DFT results

Formula & Symmetry & Case & experimental value & Theory & Remark & net magnetization [μB per atom] \\
\hline
iron digermanide & Fmmm, #69 & pressurized to 20 GPa & - & DFT-PBEsol & - & 0.00 \\
VSnSe$_{4}$ & P3m1, #156 & - & - & r2SCAN+rVV10 & - & 0.18 \\
L10 FePt & P4/mmm & at 20 GPa & FePt (P4/mmm) at ambient pressure: net moment = 1.7 μB/atom & vdW-DF2 & - & 1.58 \\
MnBi$_{2}$Se$_{2}$Te$_{2}$ & R3m, #160 & - & - & PBE+D3(BJ) & - & 0.71 \\
Sc$_{2}$BiCoO$_{6}$ & Cc, #9 & - & - & DFT-r2SCAN & - & 0.00 \\
PbMnCl$_{2}$I$_{2}$ & - & 2D sheet & - & HSE03 & - & 0.83 \\
Ta$_{2}$Cr$_{3}$NbC$_{6}$ & Pmmm, #47 & -0.75% uniaxial strain parallel to [010] & - & LAK & - & 0.62 \\
ordered LiFeP$_{0.5}$As$_{0.5}$ & P4mm, #99 & alternating spin-up and spin-down (110) planes & - & DFT-PBE & - & 0.00 \\
FeZn$_{2}$F$_{6}$ & P4$_{2}$/mnm, #136 & - & - & DFT-r2SCAN & - & 0.45 \\
Fe$_{2}$Pt$_{3}$PdNi$_{2}$ & Pmm2, #25 & -2.4% uniaxial strain parallel to [001] & - & DFT (LDA) & - & 1.12 \\
FeCo2 & P-3m1 & - & - & DFT-PBE & - & 1.89 \\
Fe$_{3}$Ni$_{3}$Si$_{2}$ & Pmmm, #47 & biaxially strained by +2% in the (100) plane & - & DFT-r2SCAN & - & 1.00 \\
MnFePd$_{3}$Ni$_{3}$ & Pmm2, #25 & +1.6% uniaxial strain parallel to [001] & - & DFT-PBEsol & - & 1.20 \\
Gd2Ru5Ga9 & I4/mmm & - & - & PBE+U & - & 0.00 \\
HgMnTe2 & P-4m2 & -0.75% biaxial strain in the (001) plane & - & DFT-PBE & - & 0.00 \\
Cs2Co3O4 & C2/c & - & - & PBE+U & - & 0.00 \\
KCoSiO$_{4}$ & Cc, #9 & - & - & DFT-r2SCAN & - & 0.00 \\
MnBiS2Cl & C2/m & +3% biaxial strain in the (001) plane & - & SCAN & - & 1.00 \\
BaSrMn$_{2}$O$_{5}$ & Pmc2$_{1}$, #26 & alternating spin-up and spin-down (010) planes & - & DFT-HSE06 & - & 0.00 \\
CoNiZnSn & P4mm, #99 & - & - & DFT-PBE & - & 0.19 \\
IrCo$_{3}$ & P$\bar{6}$m2, #187 & - & - & revTPSS & - & 1.35 \\
Sr$_{2}$ZrRuO$_{6}$ & I4/m, #87 & biaxially strained by +1% in the (001) plane & - & DFT-PBEsol & - & 0.20 \\
Fe$_{6}$SnGe$_{2}$Si$_{3}$ & P3m1, #156 & +3.6% uniaxial strain parallel to [0001] & - & DFT-PBEsol & - & 0.59 \\
rhombohedral bismuth ferrite & - & pressurized to 2 GPa & BiFeO3 (perovskite): saturation moment per atom = 0.01 μB (in a saturating field, 5 K, weak ferromagnetism of canted antiferromagnet, epitaxial film, SQUID magnetometry) & DFT-r2SCAN & - & 0.00 \\
Heusler VNi2Sn & Fm-3m & - & - & revPBE & - & 0.00 \\
Fe$_{2}$Ni & Cmme, #67 & - & - & optB86b-vdW & - & 1.72 \\
MnVS$_{4}$ & P$\bar{6}$m2, #187 & - & - & DFT (LDA) & - & 0.14 \\
SrNi$_{3}$Si$_{4}$O$_{12}$ & C2, #5 & - & - & PBE+U & - & 0.30 \\
Fe3GeS4O & P-6m2 & - & - & DFT-PBEsol & - & 1.21 \\
SrBaRhO4 & I4mm & +1.2% biaxial strain in the (001) plane & - & DFT-PBE & doubtful & 0.13 \\
Fe$_{2}$PtNi$_{9}$ & P4/mmm, #123 & - & - & DFT-PBEsol & - & 0.95 \\
eta-Fe$_{5}$Si$_{3}$ & - & biaxially strained by -2.4% in the (0001) plane & unstrained Fe5Si3 (D8_8 (Mn5Si3 type), P63/mcm): saturation moment per atom = 0.606 μB (0 K) & DFT (LDA) & - & 0.89 \\